Computed values

GeMg2O4 in I4/mmm, no. 139; DFT-LDA (remark: without LO-TO splitting); highest phonon wavenumber at q = 0 (without LO–TO splitting): 845 cm-1; vs measured: GeMg2O4 (Fd-3m): highest zone-centre phonon = 777 cm⁻¹ (powder, Raman)
Co3Fe3Pt2 in P4mm, no. 99; EAM (force field) (remark: doubtful: it relaxed to a cell whose proportions differ from the given one's by over 8%; without LO-TO splitting); highest phonon wavenumber at q = 0 (without LO–TO splitting): 291 cm-1
ordered NbPdGe0.5Si0.5 in Pmc21, no. 26; DFT (PBEsol) (remark: without LO-TO splitting); highest phonon wavenumber at q = 0 (without LO–TO splitting): 391 cm-1
Se5TeZn6 in P-3m1, no. 164; PET-MAD-S 1.6 (machine-learned potential) (remark: without LO-TO splitting); highest phonon wavenumber at q = 0 (without LO–TO splitting): 188 cm-1
O2Pu2S in P-3m1, no. 164, uniaxial strain ε = +0.8% along [0001]; optPBE-vdW (remark: without LO-TO splitting); highest phonon wavenumber at q = 0 (without LO–TO splitting): 384 cm-1
B3Ga4N7 in R3m, no. 160; PET-OMat-S (machine-learned potential) (remark: without LO-TO splitting); highest phonon wavenumber at q = 0 (without LO–TO splitting): 1175 cm-1
C10F8 in P21/c, at 1.5 GPa; HSE06+D3(BJ) (remark: without LO-TO splitting); highest phonon wavenumber at q = 0 (without LO–TO splitting): 1735 cm-1
CdZnAsH in R-3m; MACE-MPA-0 (machine-learned potential) (remark: without LO-TO splitting); highest phonon wavenumber at q = 0 (without LO–TO splitting): 1500 cm-1
CuFePb in P4/nmm, no. 129; PET-OMat-S (machine-learned potential) (remark: without LO-TO splitting); highest phonon wavenumber at q = 0 (without LO–TO splitting): 206 cm-1
Al4N3P in R3m; PET-OMat-S (machine-learned potential) (remark: without LO-TO splitting); highest phonon wavenumber at q = 0 (without LO–TO splitting): 729 cm-1
NaIn2Cl3 in Immm; GAM (remark: without LO-TO splitting); highest phonon wavenumber at q = 0 (without LO–TO splitting): 146 cm-1
CsHg4Bi3 in P4/mmm; PET-OMat-S (machine-learned potential) (remark: without LO-TO splitting); highest phonon wavenumber at q = 0 (without LO–TO splitting): 91 cm-1
TiAu6Al6 in Immm; PET-OMat-S (machine-learned potential) (remark: without LO-TO splitting); highest phonon wavenumber at q = 0 (without LO–TO splitting): 341 cm-1
MnRuFeAl in F-43m; r2SCAN meta-GGA (remark: not the ground state; doubtful; without LO-TO splitting); highest phonon wavenumber at q = 0 (without LO–TO splitting): 321 cm-1
Cd2Mg4S3Se3 in P3m1; DFT (PBEsol) (remark: without LO-TO splitting); highest phonon wavenumber at q = 0 (without LO–TO splitting): 373 cm-1
Mg4SSeTe2 in C2/m; SevenNet-0 (machine-learned potential) (remark: without LO-TO splitting); highest phonon wavenumber at q = 0 (without LO–TO splitting): 253 cm-1
GaPt2Sc in P4/mmm, no. 123; DFT (PBEsol) (remark: without LO-TO splitting); highest phonon wavenumber at q = 0 (without LO–TO splitting): 303 cm-1
CoLaSn in P4/nmm, no. 129; MACE-MPA-0 (machine-learned potential) (remark: without LO-TO splitting); highest phonon wavenumber at q = 0 (without LO–TO splitting): 160 cm-1
TiCo2B4 in Immm; PET-OMat-S (machine-learned potential) (remark: without LO-TO splitting); highest phonon wavenumber at q = 0 (without LO–TO splitting): 793 cm-1
Cu2GePY in I4mm, no. 107; MACE-MPA-0 (machine-learned potential) (remark: without LO-TO splitting); highest phonon wavenumber at q = 0 (without LO–TO splitting): 283 cm-1
H-type La2O7Si2 in P-1, no. 2, uniaxial strain ε = -0.75% along [010]; DFT (PBEsol) (remark: without LO-TO splitting); highest phonon wavenumber at q = 0 (without LO–TO splitting): 1007 cm-1
Hf3Co4Ge4 in Immm; PET-OMat-S (machine-learned potential) (remark: without LO-TO splitting); highest phonon wavenumber at q = 0 (without LO–TO splitting): 300 cm-1
AuHf8Ru3 in P4/mmm, no. 123; DFT (PBEsol) (remark: without LO-TO splitting); highest phonon wavenumber at q = 0 (without LO–TO splitting): 184 cm-1
C6H2Cl2N2O in P212121; rVV10 (remark: without LO-TO splitting); highest phonon wavenumber at q = 0 (without LO–TO splitting): 3137 cm-1
spinel Co3Se4 in Fd-3m; PET-OMat-S (machine-learned potential) (remark: without LO-TO splitting); highest phonon wavenumber at q = 0 (without LO–TO splitting): 274 cm-1
O2Ta in I41/a, no. 88; DFT (PBEsol) (remark: without LO-TO splitting); highest phonon wavenumber at q = 0 (without LO–TO splitting): 769 cm-1
InAl5P2Sb4 in Cm; PET-MAD-S 1.6 (machine-learned potential) (remark: without LO-TO splitting); highest phonon wavenumber at q = 0 (without LO–TO splitting): 391 cm-1
Mg2GaN in R-3m; PET-OMat-S (machine-learned potential) (remark: without LO-TO splitting); highest phonon wavenumber at q = 0 (without LO–TO splitting): 507 cm-1
ordered MgP0.5Sb1.5 in Cmc21, no. 36; DFT (PBEsol) (remark: without LO-TO splitting); highest phonon wavenumber at q = 0 (without LO–TO splitting): 328 cm-1
Cu4InAl in C2/m; DFT (PBEsol) (remark: without LO-TO splitting); highest phonon wavenumber at q = 0 (without LO–TO splitting): 292 cm-1
ordered Hf0.5Zr0.5W2MoC3 in Pm, no. 6; PET-OMat-S (machine-learned potential) (remark: without LO-TO splitting); highest phonon wavenumber at q = 0 (without LO–TO splitting): 699 cm-1
Pt5Cu7 in Cmmm; r2SCAN meta-GGA (remark: without LO-TO splitting); highest phonon wavenumber at q = 0 (without LO–TO splitting): 221 cm-1